* MoO₃-II, Ge_Mo center, substituted fraction x = 1/8: HSE06 calculated maximum gap around the Fermi energy 2.610 eV, calculated ε(lowest unoccupied) − ε(highest occupied) 2.610 eV, net μ_spin per cell 2 μ_B, largest local spin magnetic moment μ_spin 1.103 μ_B; vs measured: undoped MoO3 (Pnma): band gap = 2.8 eV (powder, diffuse reflectance)
* W₂Se₃Te (P2/m): DSH calculated maximum gap around the Fermi energy 1.373 eV, calculated ε(lowest unoccupied) − ε(highest occupied) 1.373 eV
* HfSiO₄ (I4₁/amd): DD-r2SCANH calculated maximum gap around the Fermi energy 8.610 eV, calculated ε(lowest unoccupied) − ε(highest occupied) 8.610 eV; vs measured: HfSiO4 (amorphous): band gap = 6.0 eV
* HgZn3S4 (Pm), Cl substituting for S (site 5 of 8), 1 in 16: PBEsol+D3(BJ) calculated maximum gap around the Fermi energy 1.048 eV, calculated ε(lowest unoccupied) − ε(highest occupied) 0.000 eV
* Ag₆SiSO₈ (I4₁/amd), Nb_Ag center (5-fold site), substituted fraction x = 1/12: HSE06 (remark: doubtful: the moment doesn't fit the electron count, so bands are partly filled on this k-mesh) calculated maximum gap around the Fermi energy 0.240 eV, calculated ε(lowest unoccupied) − ε(highest occupied) 0.000 eV, net μ_spin per cell 0.750 μ_B, largest local spin magnetic moment μ_spin 0.424 μ_B
* CsZn₄P₂As (P4/mmm), neutral V_P center, 32-atom simulation cell: r2SCAN+D3(BJ) (remark: doubtful) calculated maximum gap around the Fermi energy 0.363 eV
* Ta-Ir-Zn compound TaIrZn₂ (F-43m), Al_Zn center (next to 4 Ir and 4 Zn), substituted fraction x = 1/16: HSE06 calculated maximum gap around the Fermi energy 0.354 eV, calculated ε(lowest unoccupied) − ε(highest occupied) 0.000 eV
* Mg₂SiO₄ (P-3m1), Ge_Mg center (site 2 of 2), substituted fraction x = 1/12: optB88-vdW calculated maximum gap around the Fermi energy 3.308 eV, calculated ε(lowest unoccupied) − ε(highest occupied) 3.308 eV; vs measured: undoped Mg2SiO4 (forsterite, Pnma): band gap = 8.7 eV (300 K, normal-incidence specular reflectance)
* Au1 Ba1 La1 Te3 (P21/m), neutral Au-on-Te antisite (next to 1 Au), 24-atom supercell: HSE06 calculated maximum gap around the Fermi energy 0.703 eV, calculated ε(lowest unoccupied) − ε(highest occupied) 0.000 eV
* Mg₂Ge₂PAs₃ (C2), Sn_Ge center, substituted fraction x = 1/8: r2SCAN0 calculated maximum gap around the Fermi energy 2.633 eV, calculated ε(lowest unoccupied) − ε(highest occupied) 2.633 eV
* MgLa₂MnO₆ (magnesium lanthanum manganese oxide) (R-3), Li_Mg center, substituted fraction x = 1/4: r2SCAN calculated maximum gap around the Fermi energy 2.711 eV, calculated ε(lowest unoccupied) − ε(highest occupied) 0.000 eV
* Ge₃Si₃C₈ (R3m): HSE06 calculated maximum gap around the Fermi energy 1.471 eV, calculated ε(lowest unoccupied) − ε(highest occupied) 1.471 eV
* NaY₂AgSe₄ (sodium yttrium silver selenide) (P2/m), neutral V_Ag center, 32-atom simulation cell: LAK calculated maximum gap around the Fermi energy 2.260 eV, calculated ε(lowest unoccupied) − ε(highest occupied) 0.000 eV
* MnSb₂O₆ (P-31m), Bi_Sb center, 8.33% Bi doping: r2SCANh calculated maximum gap around the Fermi energy 1.756 eV, calculated ε(lowest unoccupied) − ε(highest occupied) 1.756 eV, net μ_spin per cell 30 μ_B, largest local spin magnetic moment μ_spin 4.510 μ_B; vs measured: MnSb2O6 (P321): band gap = 1.78 eV (nanostructure, photoacoustic spectroscopy)
* In₃Ga₄P₇ (indium gallium phosphide) (R3m): HSEsol calculated maximum gap around the Fermi energy 1.511 eV, calculated ε(lowest unoccupied) − ε(highest occupied) 1.511 eV
* As₂S₅ (C2/c), Se_S center (site 2 of 3), substituted fraction x = 1/20: rVV10 calculated maximum gap around the Fermi energy 0.979 eV, calculated ε(lowest unoccupied) − ε(highest occupied) 0.979 eV; vs measured: undoped As2S5 (amorphous): optical gap = 2.2 eV (optical absorption edge)